* trigonal Zr3S3Se2Te in P3m1, No. 156: r2SCAN+rVV10 density of states within about 0.2 eV of the Fermi energy 0.186 states/eV per atom
* trigonal W2VSnTe8 in P3m1, No. 156: LDA (remark: doubtful: it includes the strain energy of another functional's geometry) enthalpy of formation 0.02 eV per atom
* orthorhombic OsIn2 in Fddd, No. 70: PBEsol lowest optical-branch frequency at the BZ center (negative for an imaginary mode) 45.27 cm⁻¹
* cubic NiSeTe in P2_13, No. 198, at 5 GPa: LDA+U atomic volume 16.9 Å^3/atom
* B1 ZnO: PBEsol+D3(BJ) electron effective mass 0.19 m0; vs expt.: ZnO (P63mc): electron mass 0.24 m_e (298 K)
* monoclinic K3Rb3H4F2 in C2, No. 5: PBEsol hole effective mass (harmonic mean over directions) 1.376 m0
* trigonal Fe7Ni2 in P-3m1, No. 164, (0001) biaxial strain, ε = +1.2%: HSE06 magnetic moment 2.48 μB per atom
* FrMnBi in P4/nmm: PBEsol theoretical direct gap E_g,dir 0.313 eV
* tetragonal Sr2Zn4Ga3Sn in P-4m2, No. 115: PBEsol enthalpy of formation -0.37 eV per atom
* trigonal PtZrSnSe6 in P312, No. 149: HSE06 theoretical electronic band gap 1.24 eV
* hexagonal Y2TiCu6 in P6/mmm, No. 191: r2SCAN atomic volume 16.5 Å^3/atom
* 15R-ZnS, (0001) biaxial strain, ε = +3%: r2SCAN atomic volume 20.4 Å^3/atom; vs expt.: unstrained ZnS (15-layer polytype, R3m): volume 19.85 Å³/atom (diffraction)
* orthorhombic ordered Si0.5Ge0.375Sn0.125 in Pmm2, No. 25, (010) biaxial strain, ε = +4.5%: SevenNet-l3i5 (machine-learned potential) lowest optical-branch frequency at the BZ center (negative for an imaginary mode) 76.84 cm⁻¹
* Fe5Co2Pt2Ni in P4mm, +2.4% biaxial strain in the (100) plane: BEEF-vdW magnetic moment 1.86 μB per atom
* rhombohedral Cr2SnC in R3m, No. 160: rMS-RPBEl density of states within about 0.2 eV of the Fermi energy 0.650 states/eV per atom, average Fermi velocity 2.593 10⁵ m/s, spin polarization near the Fermi level 34.84 %, maximum local spin moment 2.309 Bohr magnetons
* tetragonal Ca2MgAg4Ga3 in P-4m2, No. 115: PET-OMat-S (machine-learned potential) (remark: doubtful: it relaxed to a cell whose proportions differ from the given one's by over 8%) atomic volume 21.7 Å^3/atom